Calculated properties

GdLaNi4 in F-43m, on the lattice of GdLaPt4 | DFT-PBEsol | largest spin moment on one atom 6.796 μB
fcc metallic silver | DFT-r2SCAN | volume 17.3 Å³ per atom; vs measured: volume 17.05 Å³/atom (293 K, diffraction)
LiAg3I4 in C2/m | MACE-MPA-0 (machine-learned potential) | lowest optical phonon at the zone centre (negative if imaginary) 16.90 cm⁻¹
Rb2CrF6 in Fm-3m, +3% biaxial strain in the (001) plane, other dimensions held | DFT-PBE (remark: doubtful: the average over energy may be far from the value at the Fermi level itself, and can even change the other way) | density of states within about 0.2 eV of the Fermi level 0.836 states/eV per atom
Zn3InScO6 in R3m, on the lattice of Zn3InGaO6 | SCAN | calculated band gap 1.77 eV
MnNiF4 in Cmmm | DFT-PBEsol | calculated band gap 0.51 eV
SiGe in P3m1, at 4 GPa | Tersoff (force field) (remark: without LO-TO splitting) | highest zone-center phonon 543 cm⁻¹; vs measured: Si0.5Ge0.5 (diamond-type random alloy, Fd-3m): highest zone-centre phonon 490 cm⁻¹ (film, 300 K, Raman scattering)
GeSSe in Pc | DFT (LDA) | hole mass (harmonic mean over directions) 0.497 m_e
PVO4 in Cmmm | HSE03 | magnetic moment 0.00 μB per atom
LaNiGa in P2_1/c | DFT-PBE | largest spin moment on one atom 0.000 μB
YIn4N5 in I4/m | DFT-PBEsol | hole mass (harmonic mean over directions) 0.563 m_e
NbP (niobium monophosphide) in I4_1md, -3% biaxial strain in the (110) plane | RPBE (remark: without LO-TO splitting) | highest zone-center phonon 409 cm⁻¹; vs measured: unstrained NbP (I41md): highest zone-centre phonon 391 cm⁻¹ (single crystal, Raman at room temperature)
HfZrCN in P2/m, P2/m order with 25% unlike pairs | TPSS | density of states within about 0.4 eV of the Fermi level 0.237 states/eV per atom
MnFe5 in P2/m, -1% biaxial strain in the (010) plane | DFT-PBEsol | density of states within about 0.2 eV of the Fermi level 1.036 states/eV per atom | spin polarisation near the Fermi level 43.26 % | largest spin moment on one atom 2.158 μB | energy relative to the unstrained cell 3.064 meV/atom | mean in-plane stress, positive in tension -4.713 GPa
ZrMnAuIn in P4mm, +3% biaxial strain in the (110) plane | SevenNet-l3i5 (machine-learned potential) (remark: doubtful: it relaxed to a cell whose proportions differ from the given one's by over 8%) | energy relative to the unstrained cell 12.41 meV/atom | mean in-plane stress, positive in tension 3.306 GPa
PbS (lead sulphide), 2D sheet | DFT-PBEsol | calculated smallest direct gap 1.504 eV
ScSbSe2Te, 2D sheet, +2% biaxial strain in its plane | rSCAN | energy relative to the unstrained cell 6.675 meV/atom | mean in-plane stress, positive in tension 1.838 N/m
wurtzite gallium monoarsenide in P6_3mc | r²SCAN+rVV10 (remark: without LO-TO splitting) | highest zone-center phonon 269 cm⁻¹; vs measured: GaAs (P63mc): highest zone-centre phonon 267 cm⁻¹ (nanostructure, Raman scattering at room temperature)
TaSiCSn in P3m1, at 20 GPa | CHGNet 0.3.0 (machine-learned potential) | volume 15.2 Å³ per atom
Sn2HfRuO6 in Fm-3m | DFT-PBEsol (remark: doubtful: the run may have ended in a false, metastable or unconverged electronic or spin state) | formation energy -1.75 eV per atom
Y2GeSiO7 in Cm, +2% biaxial strain in the (001) plane, other dimensions held | WC | calculated band gap 4.25 eV
Sn3Ge3Si4 in Imm2, +1.5% uniaxial strain along [010], other dimensions held | r²SCAN+rVV10 | density of states within about 0.2 eV of the Fermi level 0.079 states/eV per atom
Mg4HgO5 in R-3m | DFT-PBE (remark: doubtful) | hole mass (harmonic mean over directions) 1.508 m_e
TiSnAs2Se2 in Imm2 | MACE-MPA-0 (machine-learned potential) | lowest optical phonon at the zone centre (negative if imaginary) 14.90 cm⁻¹
In4Se3S in R3m | PET-OMat-S+D3(BJ) (machine-learned potential) (remark: without LO-TO splitting) | highest zone-center phonon 257 cm⁻¹
GaAlB2N4 in Cm, Cm order with 46% unlike pairs | PW91 | volume 8.6 Å³ per atom
Al4GaN5 in R3m | DFT (LDA) | hole mass (harmonic mean over directions) 0.699 m_e
Ta3VO10 in Pm, on the lattice of Ta3NbO10 | DFT (LDA) | mean distance to the nearest neighbour 1.808 Å | mean distance from the V site to its 5 nearest neighbours 1.795 Å
PbO (plumbous oxide), 2D sheet, +0.5% biaxial strain in its plane | DFT-PBE | energy relative to the unstrained cell 0.244 meV/atom | mean in-plane stress, positive in tension 0.262 N/m
CuZn2O3 in P3m1 | DFT-r2SCAN | magnetic moment 0.17 μB per atom
NiPtGeSi in Pm | BLYP | density of states at the Fermi level 0.316 states/eV per atom
α-trimanganese tetroxide, -1% biaxial strain in the (100) plane | DFT-PBEsol (remark: not the ground state) | density of states within about 0.4 eV of the Fermi level 0.327 states/eV per atom | spin polarisation near the Fermi level 26.78 % | largest spin moment on one atom 3.753 μB | energy relative to the unstrained cell 1.733 meV/atom | mean in-plane stress, positive in tension -2.287 GPa; vs measured: unstrained Mn3O4 (hausmannite, I41/amd): ordered moment 4.34 μB (for Mn, 4.7 K, tetrahedral A site)